Computed values

| compound | space group | system | measured | method | result |
|---|---|---|---|---|---|
| YAsTe | Pnma | - | - | HSE06 hybrid DFT | theoretical minimum direct energy gap 0.60 eV |
| K2MgCl4 | I4/mmm | - | - | DD-RSH-CAM | theoretical DD-RSH-CAM minimum direct gap minus fundamental gap 0.26 eV |
| Ba2BiCuSe4 | Amm2 | - | - | r²SCAN+rVV10 | formation energy -1.4 eV/atom |
| Sr3V2O8 | R-3m | - | - | r²SCAN+U | net magnetic moment μ 0.0 Bohr magnetons per atom |
| MgGe2F6 | P2_1/c | - | - | HSE06 hybrid DFT | theoretical minimum direct energy gap 6.05 eV |
| Lu5MoBi3 | P6_3/mcm | - | - | r2SCAN meta-GGA | formation energy -0.3 eV/atom |
| LaHgCd | P6/mmm | - | - | r2SCAN meta-GGA | incompressibility 52 GPa |
| Cd3AsAt3 | Pm | - | - | r²SCAN+rVV10 | volume per atom 38 Å³/atom |
| MnZrF6 (manganese hexafluorozirconate) | R-3 | - | - | r2SCAN meta-GGA | formation energy -3.6 eV/atom |
| ordered Cs0.5K0.5CoO2 | P4mm | - | - | r²SCAN+U | theoretical minimum direct energy gap 1.89 eV |
| RbP2N3F2 | P31m | - | - | r2SCAN meta-GGA | formation energy -1.5 eV/atom |
| CoPa2O6 | Immm | - | - | r²SCAN+U | net magnetic moment μ 0.0 Bohr magnetons per atom |
| CsFeF4 | I-42m | - | - | HSE06 hybrid DFT | theoretical minimum direct energy gap 6.68 eV |
| TlCuAu2S2 | C2/m | - | - | HSE06 hybrid DFT | theoretical E_g 1.4 eV |
| Na3Fe4O8 | P1 | transition: Curie | - | r²SCAN fit to orders | T_C^MFA (total-energy mapping) 1751 K; paramagnetic Curie temperature θ_p by total-energy mapping of magnetic orders -1828 K; magnon bandwidth from energy mapping 221 meV |
| RbLuHf2O6 | Ima2 | - | - | r²SCAN+rVV10 | density 9.06 g cm⁻³; energy of cohesion 7.11 eV/atom |
| Eu2ZnO2Cl4 | P-4m2 | - | - | r2SCAN meta-GGA | density 4.74 g cm⁻³; signed distance to the hull of all other phases (positive above) 21 meV atom⁻¹; energy of cohesion 4.22 eV/atom; DOS at the Fermi level 0.17 per eV per atom |
| CsIn2VS4 | I-42m | - | - | DFT (PBE) | net magnetic moment μ 0.0 Bohr magnetons per atom |
| LaOsPH | P4/nmm | - | - | r2SCAN meta-GGA | net magnetic moment μ 0.0 Bohr magnetons per atom |
| ordered Cd0.5Zn0.5Cl2 | Imma | - | - | r²SCAN+rVV10 | volume per atom 23 Å³/atom |
| anti-Ruddlesden-Popper Sr4Sb2O | I4/mmm | - | - | r²SCAN+rVV10 | formation energy -1.8 eV/atom |
| MgInF3 | Pm-3m | - | - | r2SCAN meta-GGA | net magnetic moment μ 0.0 Bohr magnetons per atom |
| CaCd2P2 | P-3m1 | - | volume = 22.28 Å³/atom (diffraction) | BEEF-vdW | volume per atom 23 Å³/atom |
| HfMoO4(SeO3) | P1 | - | - | r²SCAN+D4 | density 4.76 g cm⁻³; signed distance to the hull of all other phases (positive above) 34 meV atom⁻¹ |
| K4PdP2Br2 | Ima2 | - | - | r²SCAN+rVV10 | volume per atom 31 Å³/atom |
| RbCd2Bi2 | P-3m1 | - | - | DFT-LDA | density 7.26 g cm⁻³; DOS at the Fermi level 0.46 per eV per atom |
| CsTe | Pm-3m | - | - | DFT (PBE) | net magnetic moment μ 0.5 Bohr magnetons per atom |
| Mn12F23 | P1 | - | - | r²SCAN+U+rVV10 | splitting (bipolar) 0.00 eV |
| claudetite (arsenic(III) oxide) | - | - | volume = 15.74 Å³/atom (diffraction) | DFT-LDA | volume per atom 15 Å³/atom |
| Cd2CrSbO6 | P2_1/c | - | - | DFT (PBE) | formation energy -1.4 eV/atom |
| Ta2S | P4/nmm | - | - | DFT (PBE) | net magnetic moment μ 0.0 Bohr magnetons per atom |
| ZrWO4F2 | P1 | - | - | r2SCAN meta-GGA | net magnetic moment μ 0.0 Bohr magnetons per atom |